Calculated properties

CdHgSeTe [No. 156]; PET-OMAD-S (machine-learned potential); lowest zone-center optical phonon frequency (negative if imaginary) 21.84 1/cm
Sn [No. 221]; r²SCAN; near-Fermi-level density of states (DOS, window half-width ≈ 0.4 eV) 0.535 states/eV per atom; maximum phonon frequency at Γ (simulation cell) 112.2 1/cm
Li3Mn2Na11O9 [No. 143]; PBE+U; cell volume per atom 14 Å3/atom
AlGaMo6 [No. 200]; PBE; near-Fermi-level density of states (DOS, window half-width ≈ 0.2 eV) 0.444 states/eV per atom
AlInO4Sr [No. 160]; PBEsol; ΔEf -2.3 eV atom⁻¹
PPbS3, ultrathin sheet; PET-OMAD-S (machine-learned potential); ΔEf -0.4 eV atom⁻¹
zinc-blende TeZn, ε_biax = +1.5% in the (110) plane; PBE (remark: without LO-TO splitting); ω_max(Γ) 166 1/cm [experiment: unstrained TeZn (zinc blende, F-43m): highest zone-centre phonon = 177 cm⁻¹ (single crystal, 300 K, off-resonance Raman)]
KLaTiNbO6 [F-43m], on the lattice of KLaZrNbO6; vdW-DF-C09; near-Fermi-level density of states (DOS, window half-width ≈ 0.2 eV) 0.241 states/eV per atom
CoFe3 [No. 123]; PBEsol; net spin moment 2.3 Bohr magnetons per atom [experiment: Fe0.75Co0.25 (alloy, Im-3m): saturation moment per atom = 2.45 μB (magnetization)]
rock-salt YSe [Fm-3m], -2% biaxial strain in the (001) plane; PBE; near-Fermi-level density of states (DOS, window half-width ≈ 0.2 eV) 0.494 states/eV per atom; mean carrier speed at the Fermi energy 8.326 10⁵ m/s; E(ε) − E(0) 13.39 meV/atom; ⟨σ∥⟩ (tension positive) -4.716 GPa
AsBaCu2P [No. 99]; r²SCAN (remark: doubtful); near-Fermi-level density of states (DOS, window half-width ≈ 0.2 eV) 0.629 states/eV per atom
AuCu3-type LuPd3; PBEsol; lowest zone-center optical phonon frequency (negative if imaginary) 117.3 1/cm
NiWO4 [P2/c], +3% uniaxial strain along [100], other dimensions held; PBEsol (remark: not the ground state; without LO-TO splitting); ω_max(Γ) 810 1/cm [experiment: unstrained NiWO4 (wolframite, monoclinic, P2/c): highest zone-centre phonon = 891 cm⁻¹ (powder, Raman)]
Ba2BiNbO6 [Pmm2]; AM05; calculated VBM–CBM gap 1.3 eV [experiment: Ba2BiNbO6 (double perovskite, R-3): band gap = 2.8 eV (film, 300 K, UV-vis-NIR absorption)]
Cd2MgO4Zn [No. 47], pressure: 3 GPa; PBE; length of lattice vector a 3.222 Å; unit-cell parameter b 4.541 Å; unit-cell parameter c 6.428 Å; crystallographic density Dx 6.684 g/cm^3; mean nearest-neighbour distance 2.264 Å; mean bond length between the O site and its 6 nearest neighbours 2.274 Å
Al7InN8 [No. 123], ε_biax = +1% in the (001) plane; PBEsol; conduction-band effective mass 0.47 m_e
TaWCN [Cm]; PBE; ΔEf -0.6 eV atom⁻¹
AsCrFeO6Sr [No. 146]; PBE; net spin moment 0.3 Bohr magnetons per atom
CuS [No. 225]; LDA; calculated VBM–CBM gap 0.0 eV
Mo3O12W, ultrathin sheet; HSE06 (remark: doubtful); CBM depth below vacuum 8.0 eV
Se4SnW [No. 31]; PBEsol; near-Fermi-level density of states (DOS, window half-width ≈ 0.4 eV) 0.402 states/eV per atom
TaNb3O8 [Cmmm]; r²SCAN; near-Fermi-level density of states (DOS, window half-width ≈ 0.4 eV) 0.328 states/eV per atom
TiNbCN [P3m1]; PBE; near-Fermi-level density of states (DOS, window half-width ≈ 0.2 eV) 0.573 states/eV per atom
HfN3NbZr [No. 107], (001) in-plane biaxial strain of +3%, no out-of-plane cell relaxation; r²SCAN; near-Fermi-level density of states (DOS, window half-width ≈ 0.2 eV) 0.376 states/eV per atom; E(ε) − E(0) 43.21 meV/atom; ⟨σ∥⟩ (tension positive) 18.72 GPa
CdPbSe2 [No. 156], in the CdHgSe2 lattice; PBEsol; mean nearest-neighbour distance 2.594 Å; mean bond length between the Pb site and its 4 nearest neighbours 2.789 Å
AlAsGaN [No. 8], Cm configuration, 50% heteroatomic pairs; PBEsol; cell volume per atom 16 Å3/atom
InN4Sc2Y [No. 10], [001] axis strained uniaxially by +1%; PBE; reciprocal of the direction-averaged inverse hole effective mass 0.409 m_e; E(ε) − E(0) 1.087 meV/atom; uniaxial stress (tension positive) 2.860 GPa
AlFeLa2O6 [No. 148]; revPBE (remark: not the ground state); maximum site-projected spin moment 3.969 μB
CdGeIn2O6 [No. 187]; MACE-MPA-0 (machine-learned potential); GH 27.47 GPa; E_Hill 74.05 GPa; elastic stiffness constant C11 188.1 GPa; elastic stiffness constant C12 152.1 GPa; elastic stiffness constant C13 44.71 GPa; elastic stiffness constant C33 62.09 GPa
NbMo2N3 [P-3m1]; PBEsol; crystallographic density Dx 8.997 g/cm^3; mean nearest-neighbour distance 2.171 Å; length of lattice vector a 2.856 Å; unit-cell parameter c 17.08 Å; mean bond length between the Nb site and its 6 nearest neighbours 2.203 Å
HgTe8Zn7 [No. 6]; r²SCAN; length of lattice vector a 7.555 Å; unit-cell parameter b 4.363 Å; unit-cell parameter c 14.47 Å; crystallographic density Dx 5.934 g/cm^3; mean nearest-neighbour distance 2.654 Å; β (conventional cell) 100.0 °
C4GeSi9 [No. 8]; PET-MAD-S 1.6 (machine-learned potential); Debye temperature (elastic) 732.6 K